[GGA-PBEsol] Ge7 Ni16 Ti6 (space group Fm-3m), (110) plane strained biaxially by +1.2%: DOS within ~0.4 eV of EF = 0.718 states/eV per atom, energy difference ΔE with respect to the unstrained lattice = 3.623 meV per atom, mean in-plane stress σ∥ (positive = tensile) = 3.803 GPa
[r2SCAN meta-GGA] Zn3PAs (space group Cmme), at 16 GPa: DOS within ~0.2 eV of EF = 0.108 states/eV per atom
[r2SCAN+rVV10] Ga1 In1 P2 (space group P3m1) (remark: doubtful: it includes the strain energy of another functional's geometry): formation energy = -0.38 eV atom⁻¹
[GGA-PBEsol] Ag2 Ga2 Se3 Te1 (space group Fmm2): V/N = 25.6 Å³ per atom
[PET-MAD-S 1.6 (machine-learned potential)] As4 V3 W1 (space group P-3m1): minimum optical phonon frequency ω_min at the Γ point (imaginary modes negative) = 91.82 1/cm
[PET-OMat-S+D3(BJ) (machine-learned potential)] InGa4AlAs6 (space group R3): formation energy = -0.28 eV atom⁻¹
[PET-MAD-S 1.6 (machine-learned potential)] Au1 In1 Sb2 (space group P-4m2) (remark: doubtful: it relaxed to a cell whose proportions differ from the given one's by over 8%; without LO-TO splitting): highest phonon wavenumber at q = 0 (without LO–TO splitting) = 170 1/cm
[WC] Al1 B1 N2 (space group P3m1), (0001) plane strained biaxially by -3.6%: computed band gap = 3.41 eV
[GGA-PBE] As1 Ga2 P2 Sb1 (space group Imm2), (100) plane strained biaxially by -3%: length of lattice vector a = 3.989 Å, cell parameter along the b axis = 13.69 Å, c = 5.014 Å, mass density = 4.830 g/cm^3, nearest-neighbor distance averaged over all atoms = 2.419 Å, shortest P–neighbor distance in the first coordination shell = 2.320 Å
[GGA-PBEsol] wurtzite boron monoarsenide: minimum optical phonon frequency ω_min at the Γ point (imaginary modes negative) = 130.1 1/cm
[RPBE] Hf1 O6 Sr2 Ti1 (space group P4/mmm): formation energy = -3.26 eV atom⁻¹
[HSE06 hybrid DFT] S3 Se1 Sn1 Zr1 (space group P3m1), keeping the WSnS3Se lattice (remark: doubtful: the step to a band edge, which was taken from another method's bands, may not hold here): computed lowest direct band-gap energy E_dir = 1.012 eV
[GGA-PBEsol] tetragonal barium titanium oxide (space group P4mm), -3% axial strain in the [001] direction: conduction-band effective mass = 0.61 m0; vs expt.: BaTiO3 (P4mm): electron mass = 6.5 m_e (n-type)
[r2SCAN meta-GGA] TiCoIr (space group Imma) (remark: doubtful: it includes the strain energy of another functional's geometry): formation energy = -0.39 eV atom⁻¹
[GGA-PBE] Li2CaGeO4 (space group I-42m): V/N = 11.3 Å³ per atom; vs expt.: volume = 10.89 Å³/atom (diffraction)
[SCAN] Mo1 N2 Nb1 (space group P4/mmm): computed band gap = 0.00 eV
[EAM (force field)] Cu3Co2Ni (space group P-3m1): minimum optical phonon frequency ω_min at the Γ point (imaginary modes negative) = 96.47 1/cm
[GGA-PBEsol] Ge1 Pt1 Zr1 (space group F-43m), at a pressure of 4 GPa: length of lattice vector a = 6.085 Å, mass density = 10.58 g/cm^3, nearest-neighbor distance averaged over all atoms = 2.635 Å, shortest Zr–neighbor distance in the first coordination shell = 2.635 Å, first-shell Zr bond distance (max.) = 2.635 Å, volume change = -2.352 %
[SCAN] A7 elemental antimony, +2% (0001) biaxial strain, out-of-plane dimension fixed: computed band gap = 0.00 eV; vs expt.: unstrained Sb (amorphous): band gap = 0.1 eV
[DFT-LDA] NaCl-type zinc(II) selenide: DOS within ~0.2 eV of EF = 0.296 states/eV per atom, ⟨vF⟩ = 5.366 10⁵ m/s, E − EZB = 263.9 meV per atom
[r2SCAN meta-GGA] C2 Cd1 Mg1 S6 (space group R-3), (0001) plane strained biaxially by -0.5%: relative change in the (0001) interplanar spacing = 0.599 %
[revTPSS] Li2FeO2 (space group P-3m1): computed band gap = 0.00 eV
[SevenNet-0 (machine-learned potential)] yttrium orthoniobate (YNbO4) (space group P2/c), initial space group Pc: V/N = 12.7 Å³ per atom; vs expt.: YNbO4 (C2/c): volume = 12.22 Å³/atom (diffraction)
[GGA-PBE] tetragonal CsAuI3 (space group I4/mmm), -1.2% biaxial strain in the (100) plane: computed band gap = 0.71 eV; vs expt.: unstrained CsAuI3 (mixed-valence double perovskite, I4/mmm): band gap = 1.31 eV (direct)